DFT results

## lithium metaarsenate (R-3c, no. 167)
DFT (PBEsol) results
volume: 11.0 Å³ per atom
observed: LiAsO3 (R-3): volume 9.48 Å³/atom (diffraction)

## CaMg2Bi2 (P-3m1, no. 164)
DFT (PBEsol) results
elastic constant C13: 21.38 GPa
elastic constant C33: 62.48 GPa
elastic constant C44: 26.12 GPa
Poisson's ratio (Hill average): 0.240
longitudinal speed of sound in a polycrystal: 3.509 km/s
transverse speed of sound in a polycrystal: 2.052 km/s

## NiCu3 (P4/mmm)
DFT (LDA) results
computed band gap: 0.00 eV
observed: Cu0.75Ni0.25 (alloy, Fm-3m): band gap 0 eV (metallic, no gap)

## PtCuAl3 (P3m1, no. 156)
DFT (LDA) results
formation energy: -0.63 eV per atom

## RbO3I (R3m, no. 160)
DFT (PBEsol) results
computed smallest direct gap: 2.417 eV
observed: optical gap 4.0 eV (at an unstated temperature)

## MgBNi3 (Pm-3m)
DFT (PBEsol) results
density: 6.286 g/cm³
mean distance to the nearest neighbour: 2.069 Å
lattice constant a: 3.821 Å
mean distance from the B site to its 6 nearest neighbours: 1.911 Å

## ordered Hg0.5Zn0.5S (P63mc, no. 186)
PET-OMat-S (machine-learned potential) results
bulk modulus: 57 GPa

## zinc-blende AlAs (F-43m), -1% uniaxial strain along [111]
PET-OMat-S (machine-learned potential) results
mean lattice thermal conductivity at 300 K: 73.95 W/(m K)
lattice thermal conductivity across the c axis at 300 K: 73.98 W/(m K)
lattice thermal conductivity along the c axis at 300 K: 73.89 W/(m K)
mean lattice thermal conductivity at 300 K with a single isotope of each element: 73.95 W/(m K)
observed: unstrained AlAs (F-43m): thermal conductivity 84 W/(m K) (bulk, approximate value); unstrained AlAs (sphalerite, F-43m): thermal conductivity 84 W/(m K) (300 K); unstrained AlAs (zincblende, F-43m): thermal conductivity 91 W/(m K) (298 K)

## YPb3S4 (Pm-3m, no. 221)
DFT (PBEsol) results
transverse speed of sound in a polycrystal: 1.746 km/s
elastic Debye temperature: 201.1 K

## cubic barium fluoride (Fm-3m, no. 225)
DFT (LDA) results
volume: 18.4 Å³ per atom
observed: volume 19.86 Å³/atom (diffraction)

## diamond cubic silicon (Fd-3m, no. 227), pressurized to 4.5 GPa
GW (G₀W₀@PBE) results
computed smallest direct gap: 3.202 eV
observed: Si (Fd-3m) at ambient pressure: smallest direct gap 3.4 eV (298 K, at Γ)

## zinc-blende InP (F-43m), +1.5% biaxial strain in the (001) plane
PET-OMat-S+D3(BJ) (machine-learned potential) results
mean lattice thermal conductivity at 300 K: 68.03 W/(m K)
lattice thermal conductivity across the c axis at 300 K: 68.40 W/(m K)
lattice thermal conductivity along the c axis at 300 K: 67.28 W/(m K)
mean lattice thermal conductivity at 300 K with a single isotope of each element: 68.70 W/(m K)
observed: InP (F-43m): thermal conductivity 0.68 W/(cm K), or 68 W/(m K) (300 K, n-type); unstrained InP (cubic, F-43m): thermal conductivity 70 W/(m K); unstrained InP (zincblende, F-43m): thermal conductivity 68 W/(m K) (298 K)

## PtAu (P4/mmm)
DFT (PBEsol) results
resistivity from phonons at 300 K (in the basal plane): 5.333 μΩ cm
resistivity from phonons at 300 K (along c): 5.525 μΩ cm
electron-phonon coupling constant λ: 0.255
electrons' mean free path at 300 K: 17.28 nm
observed: Au0.5Pt0.5 (alloy): resistivity 43.5 μΩ cm (quenched single-phase solid solution, approximate maximum near 50% Au)

## InAlO3 (R3m, no. 160)
MACE-MPA-0 (machine-learned potential) results
bulk modulus: 178 GPa

## pyrite-type iron ditelluride (Pa-3, no. 205)
DFT (LDA) results
formation energy: -0.31 eV per atom
observed: FeTe2 (Pnnm): formation enthalpy -17.2 kcal/mol (298 K)

## YZnSn (P63/mmc, no. 194)
PBEsol+SOC results
computed band gap: 0.00 eV